{"formula": "PtCoO2", "sg": "R-3m", "xc": "r2SCAN meta-GGA", "theoretical band gap Eg [eV]": 0.0, "lab value": "band gap = 0 eV (delafossite 3R, metallic, no gap)"}
{"formula": "TaRu2Al", "sg": "P4/mmm", "xc": "DFT (PBEsol)", "resistivity ρ at 300 K [micro-ohm cm]": 11}
{"formula": "L12 ZrIr₃", "xc": "PET-OMAD-S (machine-learned potential)", "remark": "without LO-TO splitting", "maximum zone-center phonon frequency (no LO-TO splitting) [cm^-1]": 209}
{"formula": "wurtzite mercury(II) sulfide", "case": "on the lattice of CdS", "xc": "HSEsol", "theoretical band gap Eg [eV]": 0.5, "lab value": "unstrained HgS (cinnabar (alpha), P3121): band gap = 2.1 eV (direct)"}
{"formula": "c-boron monoarsenide", "xc": "PET-OMAD-S (machine-learned potential)", "GH [GPa]": 107.7, "modulus of elasticity (Hill average) [GPa]": 254.7, "C11 [GPa]": 243.3, "C12 [GPa]": 78.91, "C44 [GPa]": 129.1, "largest normal-mode wavenumber at the simulation cell's Brillouin-zone center [cm^-1]": 727.5, "lab value": "shear modulus = 128 GPa (cubic), Young's modulus = 388 GPa (cubic, single crystal), C11 = 285 GPa (cubic, single crystal, 298 K), C12 = 79.5 GPa (cubic, single crystal, 298 K), C44 = 173 GPa (single crystal, 295 K, picosecond interferometry)"}
{"formula": "GaBP2", "sg": "P-4m2", "xc": "DFT-LDA", "effective mass of electrons [m_0]": 0.25}
{"formula": "TiNbCN", "sg": "P3m1", "xc": "PET-OMat-S (machine-learned potential)", "C44 [GPa]": 52.34, "Hill-averaged Poisson ratio": 0.310, "aggregate compressional wave velocity VP [km/s]": 7.888, "shear sound speed (polycrystalline) [km/s]": 4.137, "θD from elastic constants [K]": 621.3, "lab value": "TiNbCN (alloy, Fm-3m): Poisson's ratio = 0.22 (sound velocity)"}
{"formula": "AlB2-type ZrB2", "sg": "P6/mmm", "case": "+1% biaxial strain in the (10-10) plane", "xc": "DFT (PBE)", "DOS within ~0.2 eV of EF [states/eV per atom]": 0.103}
{"formula": "CuAu-ordered GaP₀.₅As₀.₅", "case": "-1% biaxial strain in the (001) plane", "xc": "r2SCAN meta-GGA", "average volume per atom [Å³/atom]": 21}
{"formula": "antifluorite disodium selenide", "case": "at 3 GPa", "xc": "DFT (PBE)", "directional harmonic mean hole mass ⟨1/mh*⟩⁻¹ [m_0]": 0.763}
{"formula": "γ-TiCu", "case": "-3.6% biaxial strain in the (110) plane", "xc": "DFT (PBEsol)", "a-axis lattice constant [Å]": 3.062, "lattice parameter c [Å]": 5.625, "mass density [g/cm3]": 7.030, "mean distance to the closest neighbouring atom [Å]": 2.475, "minimum distance from Ti to its nearest neighbors [Å]": 2.507, "maximum distance from Ti to its first-shell neighbors [Å]": 3.062, "lab value": "unstrained TiCu (B11, P4/nmm): a = 3.12, c = 5.92 Å; unstrained TiCu (amorphous): density = 6.25 g/cm³"}
{"formula": "half-Heusler magnesium silver antimonide", "case": "at 3 GPa", "xc": "WC", "DOS within ~0.2 eV of EF [states/eV per atom]": 0.149}